Calculated properties

At the LAK level, a neutral interstitial O atom in Y2SbTe (No. 166) (calculated in a cell of 28 atoms) shows a near-Fermi-level density of states (DOS, window half-width ≈ 0.4 eV) of 0.326 states/eV per atom.
According to DFT (r2SCAN), substitutional Ga on the Al site (site 2 of 7) in InAl7As8 (No. 160) (site fraction 1/21) has an energy of substitution of 0.38 eV.
According to HSE06+D3(BJ), a neutral As-on-S antisite (6-fold site) in Bi4As2S3 (No. 164) (calculated in a cell of 36 atoms) has a theoretical widest gap in the density of states around E_F of 0.795 eV and a theoretical HOMO-LUMO energy gap ΔE_HL of 0.000 eV.
According to DFT (r2SCAN), substitutional P on the O site in corundum-type vanadium sesquioxide (No. 167) (site fraction 1/24) (remark: doubtful: the cells may be in different spin or electronic states, so their differences needn't come from the stated change) has a near-Fermi-level density of states (DOS, window half-width ≈ 0.4 eV) of 0.530 states/eV per atom, a spin polarization ratio near the Fermi energy of 56.85 % and a total magnetic moment per cell of 21.04 μB.
According to rVV10, Hf2VSnSe8 (No. 10) (remark: not the ground state; without LO-TO splitting) has a highest optical phonon frequency at Γ of 226 cm-1.
According to DFT-LDA, the (100) surface of HfWO4 (P4/nmm) (5.3 Å film) (remark: doubtful: the cells may differ in a second way, such as a distortion that only some of them made, so their differences needn't come from the stated change) has a near-Fermi-level density of states (DOS, window half-width ≈ 0.2 eV) of 0.568 states/eV per atom.
At the vdW-DF3-opt1 level, substitutional Ge on the In site in AuCu4In (No. 216) (site fraction 1/4) shows an energy of substitution of 0.71 eV.
According to DFT (PBEsol), a neutral S vacancy (next to 1 Hg and 3 Zn) in CdHg2Zn3S6 (P3m1) (48-atom cell) has a theoretical widest gap in the density of states around E_F of 0.563 eV and a theoretical HOMO-LUMO energy gap ΔE_HL of 0.563 eV.
According to DFT (r2SCAN), B substituting for P (4-fold site) in Sr2MnPt7P3 (F222) (1 in 6) has a cell parameter a of 5.739 Å, a b of 5.751 Å, a c-axis length of 26.91 Å, a mean dopant-site bond length (CN = 4) of 2.178 Å and a relative change in volume per atom of -2.129 %.
According to BLYP, K2TlBr3(1 0 0) (No. 71) (9.3 Å thin film) has an electron affinity of 1.50 eV.
At the DFT (r2SCAN) level, MgSc2SnO6(10-10) (No. 164) (8.7 Å thin film) shows a theoretical electronic band gap of 1.83 eV.
According to DFT (r2SCAN), Al2MoO6 (P42/mnm) has a mean atomic volume of 9.6 Å³ per atom.
According to hybrid DFT (HSE06), K2MgGeS4 (No. 5) has an E_form of -1.15 eV atom⁻¹.
According to DFT (PBEsol), a neutral Ru-on-Si antisite in Sc3Ru4Si (P4/mmm) (32-atom cell) has a near-Fermi-level density of states (DOS, window half-width ≈ 0.4 eV) of 0.793 states/eV per atom.
At the DFT (r2SCAN) level, Li substituting for Cu (4-fold site) in Sr2AgCu3As4 (C222) (1 in 9) shows a near-Fermi-level density of states (DOS, window half-width ≈ 0.4 eV) of 0.330 states/eV per atom.
According to DFT (PBEsol), CaSc2Pt3 (No. 123) has a near-Fermi-level density of states (DOS, window half-width ≈ 0.4 eV) of 0.500 states/eV per atom.
According to PET-MAD-S 1.6 (machine-learned potential), the (1 1 0) facet of Ag2O3 (silver(III) oxide) (No. 43) (12.1 Å thin film) has a surface energy per unit area of 1.57 J/m2.
According to DFT (r2SCAN), a (100) film of CaPdBi (about 11 Å thick (on the ordered crystal's own axes), with Zn for the outermost Bi) has a near-Fermi-level density of states (DOS, window half-width ≈ 0.2 eV) of 0.491 states/eV per atom.
At the DFT (r2SCAN) level, Y2O3 (C2/m) shows a theoretical electronic band gap of 4.69 eV. In experiments on Y2O3 (Ia-3), the band gap is 5.5 eV.
At the HSEsol level, In4GaAsSb4 (No. 160) shows a theoretical electronic band gap of 0.00 eV.
According to SevenNet-l3i5 (machine-learned potential), RhNiCu2(0 1 0) (No. 12) (7.7 Å thin film) has a surface energy per unit area of 1.88 J/m2.
According to DFT-LDA, CdCoOS (P4/nmm) has a near-Fermi-level density of states (DOS, window half-width ≈ 0.2 eV) of 0.846 states/eV per atom, a spin polarization ratio near the Fermi energy of -37.29 % and a largest atomic spin magnetic moment of 0.688 μB.
According to DFT (PBEsol), Y2HfP3(1 1 0) (No. 139) (13.6 Å thin film) has a near-Fermi-level density of states (DOS, window half-width ≈ 0.2 eV) of 0.264 states/eV per atom.
At the DFT-LDA level, Sc2TaNbGe2(0 0 1) (No. 115) (14.7 Å thin film) shows a near-Fermi-level density of states (DOS, window half-width ≈ 0.2 eV) of 0.910 states/eV per atom.
According to DFT (r2SCAN), α-lead dioxide(0 1 0) (No. 60) (5.9 Å thin film) has a surface energy per unit area of 1.05 J/m2.
According to PET-OMat-S (machine-learned potential), the (110) surface of ScHf4Rh5 (P4/mmm) (9.2 Å film) has a surface energy per unit area of 1.37 J/m2.
At the hybrid DFT (HSE06) level, BaV3O8 (No. 11) shows a cell parameter a of 7.454 Å, a b of 5.526 Å, a c-axis length of 8.301 Å and an angle between the a and c axes of the conventional cell of 107.3 deg. Measurements on it find a = 7.432, b = 5.549, c = 8.2 Å (monoclinic, powder XRD, on the paper's own axes).
According to PBEsol+DMFT, a neutral Se-site vacancy (3-fold site) in Ti4MnSe8 (No. 119) (calculated in a cell of 26 atoms) has a largest paramagnetic-state d-shell local moment at long times of 4.321 μB and a maximum instantaneous local moment of a d shell of 4.383 μB.
According to hybrid DFT (HSE06), Sc3In2Al3N8 (No. 156) has a cell parameter a of 3.364 Å and a c-axis length of 21.38 Å.
According to hybrid DFT (HSE06), PdNiP(1 0 0) (No. 129) (14.3 Å thin film) has a near-Fermi-level density of states (DOS, window half-width ≈ 0.2 eV) of 0.310 states/eV per atom.
According to rVV10, a sheet of SnGeSe3 (P21/c) (2 layers) has an average electron effective mass of 1.18 mₑ.
According to TASK, scheelite-type zirconium germanate(1 0 1) (8.8 Å thin film) has a valence band maximum below the vacuum level of 6.20 eV.